At the optB88-vdW level, AlBN₂ in Amm2, No. 38 (1 GPa) shows a reciprocal of the direction-averaged inverse hole effective mass of 1.162 m_e.
At the DFT-PBE level, an atomically thin sheet of SnSe₂ (in-plane εxx = εyy = +3%) shows a softest optical mode frequency at q = 0 (negative if unstable) of 103.6 cm⁻¹.
According to revTPSS, SnGeSi6 in P1 (P1 order with 56% unlike pairs) (remark: doubtful: it includes the strain energy of another functional's geometry) has a heat of formation of 0.1 eV/atom.
At the TPSS level, cubic AlLaO₃ in Pm-3m, No. 221 (uniaxially strained by -3% along [111]) shows an E_strain of 12.88 meV atom⁻¹ and a tension-positive uniaxial stress of -12.51 GPa.
At the DFT-PBE level, Pb₂W in P6₂22, No. 180 (1 GPa) shows a ΔV/V0 of -1.086 %.
At the DFT (LDA) level, vacancy-ordered double perovskite Rb₂TeCl₆ in Fm-3m, No. 225 shows a conduction-band effective mass of 0.44 m_e.
At the DFT-PBEsol level, AlGa₄PAs₄ in R3m, No. 160 (ε_biax = +2% in the (0001) plane) shows a lattice constant a of 4.054 Å, a cell length c of 48.24 Å, a density ρ of 4.620 g/cm³, an avg. NN distance rNN of 2.436 Å, a shortest P–X distance (X in the first shell) of 2.361 Å and a longest P–neighbour distance in the first coordination sphere of 2.444 Å.
At the DFT (LDA) level, Sn2Ge3SSe4 in Cm (+1% biaxial strain in the (001) plane) shows a computed electronic band gap of 0.2 eV.
According to DFT-PBEsol, Ti₃SrBa₂O₉ in Amm2, No. 38 (ε_biax = -1.2% in the (001) plane) has a lattice constant a of 3.888 Å, a unit-cell edge length b of 5.551 Å, a cell length c of 17.01 Å, a density ρ of 5.880 g/cm³, an avg. NN distance rNN of 2.060 Å and a shortest Sr–X distance (X in the first shell) of 2.653 Å.
According to PBE+U, LiMnRhO4 in Imma (-1% uniaxial strain along [100]) has a magnetization M of 0.4 μB/atom.
At the DFT-PBEsol level, VTiSi₄ in F222, No. 22 (ε_biax = -1% in the (100) plane) shows an average DOS within approximately ±0.2 eV of the Fermi level of 0.308 states/eV per atom, an E_strain of 3.460 meV atom⁻¹ and an average in-plane stress (tensile positive) of -4.409 GPa.
According to PBE+U, Ni3O4 in Fd-3m (+3% biaxial strain in the (001) plane) has a volume of 9 A^3/atom.
According to PET-MAD-S 1.6 (machine-learned potential), KBr₂Cl in P4/mmm, No. 123 has a softest optical mode frequency at q = 0 (negative if unstable) of -28.92 cm⁻¹.
According to DFT (LDA), BiSbS₂I₂ in Pmn2₁, No. 31 (uniaxially strained by +1.5% along [100]) has a computed electronic band gap of 1.4 eV.
At the DFT-PBEsol level, Ru2PtNi in P-6m2 shows a heat of formation of 0.2 eV/atom.
According to r2SCAN0, Al₃GaO₆ in R-3, No. 148 has a computed Eg^dir of 8.159 eV. In experiments on Al3GaO6 (alloy, R-3c), the band gap is 7.88 eV (film, XPS energy-loss onset).
According to PBE+U, Ni₂Co₃EuP₃ in Cmcm, No. 63 has a lattice constant a of 3.556 Å, a unit-cell edge length b of 11.65 Å and a cell length c of 11.52 Å.
At the PET-OMat-S (machine-learned potential) level, WZ InP shows a volume of 26 A^3/atom. In the lab, InP (F-43m) shows a volume of 25.27 Å³/atom (diffraction).
At the DFT-PBEsol level, Ni₂AsBr in P-6m2, No. 187 (15 GPa) shows a volume of 14 A^3/atom.
At the PBE+D3(BJ) level, ReMo₃S₅Se₃ in P3m1, No. 156 (uniaxially strained by +1% along [1-100]) shows a volume of 18 A^3/atom.
At the DFT-PBE level, AgAu in Pmmn, No. 59 shows an average DOS within approximately ±0.2 eV of the Fermi level of 0.285 states/eV per atom and a mean Fermi velocity ⟨vF⟩ of 11.32 10⁵ m/s.
According to DFT-r2SCAN, NbTaY₂O₈ in C2, No. 5 has a reciprocal of the direction-averaged inverse hole effective mass of 1.824 m_e.
At the PBEsol+D3 level, Ba₃AsPO₈ in R3m, No. 160 shows a reciprocal of the direction-averaged inverse hole effective mass of 2.463 m_e.
According to RPBE+D3, HAsSe₃ in R-3, No. 148 (using the HAsS₃ cell parameters) has an average DOS within approximately ±0.2 eV of the Fermi level of 0.413 states/eV per atom.
At the DFT-PBE level, Zr3C in P6322 shows a lattice constant a of 5.741 Å, a cell length c of 5.343 Å, a density ρ of 6.222 g/cm³ and an avg. NN distance rNN of 2.303 Å.
According to optB88-vdW, NiCu₅Ti₄ in P4/mmm, No. 123 (remark: doubtful: it includes the strain energy of another functional's geometry) has a heat of formation of 0.0 eV/atom.
At the DFT-PBE level, MgZnBr4 in Cmmm shows a volume of 28 A^3/atom.
According to HSE06@PBE, AlN in Fm-3m (+2% biaxial strain in the (111) plane, other dimensions held) has a computed Eg^dir of 6.312 eV. Measurements on AlN (F-43m) find a smallest direct gap of 5.93 eV (film, spectroscopic ellipsometry).
At the DFT-r2SCAN level, B1 ScS shows a volume of 18 A^3/atom. Experiment gives it a volume of 17.23 Å³/atom (diffraction).
According to DFT-r2SCAN, SnAuAg in I4/mmm, No. 139 (uniaxially strained by -3% along [110]) has an average DOS within approximately ±0.2 eV of the Fermi level of 0.329 states/eV per atom.
According to WC+U, A-Gd₂O₃ has a magnetization M of 2.8 μB/atom.
At the DFT-PBEsol level, tetragonal perovskite RuSrO₃ in I4/mcm, No. 140 shows a magnetization M of 0.4 μB/atom. Experimentally, RuSrO3 (GdFeO3-type orthorhombic perovskite, Pnma) has a saturation moment per atom of 0.32 μB (approximate).